DFT results

sodalite-type Cd4Al6O12S, neutral cadmium-on-aluminum antisite (Cd(Al)), 46-atom supercell / PBEsol / net spin moment of the cell: 1 μB / largest spin moment on one atom: 0.144 μB
monoclinic Ga4Al4As7Sb (space group Cm, No. 8), neutral vacancy on the arsenic sublattice (V(As)) (site 3 of 7), 32-atom supercell, referenced to the pure elements / SCAN+rVV10 (remark: doubtful: it includes the strain energy of another functional's geometry) / formation energy: 4.00 eV
triclinic CuWO4 (space group P-1) / GAM (remark: not the ground state) / largest spin moment on one atom: 0.572 μB; vs experiment: ordered moment 0.67 μB (triclinic cuproscheelite, for Cu)
Ba2PN3 (space group Cmcm), (110) surface, 5.5 Å film / r2SCAN / mean distance to the nearest neighbour: 1.975 Å / distance between the film's outermost nuclei: 4.551 Å / shortest distance between two atoms: 1.590 Å
hexagonal TiCu2 (space group P6/mmm, No. 191), niobium dopant on a titanium site (Nb(Ti)), 1/9 substitution / r2SCAN+rVV10 / density of states within about 0.4 eV of the Fermi level: 0.595 states/eV per atom
Nb2NiPt (space group C2/m) / PET-OMat-S (machine-learned potential) / bulk modulus: 204 GPa
orthorhombic LiZnCl3 (space group Cmc2_1, No. 36) / r2SCAN+D3(BJ) / lattice constant a: 3.665 Å / lattice constant b: 19.13 Å / lattice constant c: 6.089 Å
trigonal Ba5Nb4O15 (space group P-3m1, No. 164), cobalt dopant on a niobium site (Co(Nb)) (3-fold site), 1/4 substitution / PBEsol+U / net spin moment of the cell: 3.998 μB / largest spin moment on one atom: 2.785 μB
tetragonal ScAg2Sb (space group P4/mmm, No. 123), niobium dopant on a scandium site (Nb(Sc)), 1/8 substitution / r2SCAN / density of states within about 0.4 eV of the Fermi level: 0.330 states/eV per atom
orthorhombic Cd3S2Te(010) surface (space group Imm2, No. 44), 6.4 Å thick / r2SCAN / electron affinity: 3.86 eV
tetragonal HfTiCu(101) surface (space group P4/mmm, No. 123), 11.7 Å thick / r2SCAN / density of states within about 0.2 eV of the Fermi level: 0.774 states/eV per atom
tetragonal Nb8V (space group I4/mmm, No. 139), neutral vacancy on the niobium sublattice (v(Nb)) (14-fold site), supercell of 27 atoms, under vanadium-rich conditions / r2SCAN / formation energy: 3.07 eV